[optB88-vdW] hcp rhenium (P6_3/mmc, no. 194), at 7.5 GPa: volume = 14.7 Å3/atom; vs lab value: Re (P63/mmc) at ambient pressure: volume 14.71 Å³/atom (diffraction)
[r2SCAN] trigonal TiNbN2 (P-3m1, no. 164): volume = 10.1 Å3/atom
[PBE+D3] B1 magnesium telluride: volume = 26.0 Å3/atom; vs lab value: MgTe (P63mc): volume 33.00 Å³/atom (diffraction)
[PBE] tetragonal ordered Mg0.5Zn0.5O (P4/mmm, no. 123): volume = 9.9 Å3/atom
[PBEsol] perovskite potassium trifluoromagnesate (Pm-3m, no. 221), +0.8% biaxial strain in the (001) plane: volume = 12.9 Å3/atom; vs lab value: unstrained KMgF3 (Pm-3m): volume 12.70 Å³/atom (diffraction)
[PBE] wurtzite MgSe (P63mc): volume = 26.9 Å3/atom
[PBE] Sr (Fm-3m): volume = 49.1 Å3/atom; vs lab value: volume 56.32 Å³/atom (diffraction)
[SevenNet-l3i5+D3(BJ) (machine-learned potential)] cubic SrMg3O4 (Pm-3m, no. 221): volume = 11.9 Å3/atom
[r2SCAN] rock-salt indium mononitride: volume = 12.7 Å3/atom; vs lab value: InN (P63mc): volume 15.39 Å³/atom (diffraction)
[r2SCAN] tetragonal PbTiSe3 (P4mm, no. 99): volume = 28.5 Å3/atom
[LDA] NbSe (Pm-3m): volume = 20.2 Å3/atom
[SevenNet-0 (machine-learned potential)] antifluorite disodium selenide: volume = 27.2 Å3/atom; vs lab value: volume 26.31 Å³/atom (diffraction)
[PBEsol] B2 YMg (Pm-3m): volume = 26.5 Å3/atom; vs lab value: volume 27.65 Å³/atom (diffraction)
[GFN1-xTB (tight binding)] cubic Si4Ge3C (P-43m, no. 215): volume = 19.5 Å3/atom
[PBEsol] cubic cadmium monoxide (CdO) (Fm-3m, no. 225): volume = 13.0 Å3/atom; vs lab value: volume 12.95 Å³/atom (diffraction)
[PBE+D3] tetragonal ordered InSb0.5P0.5 (P-4m2, no. 115): volume = 30.8 Å3/atom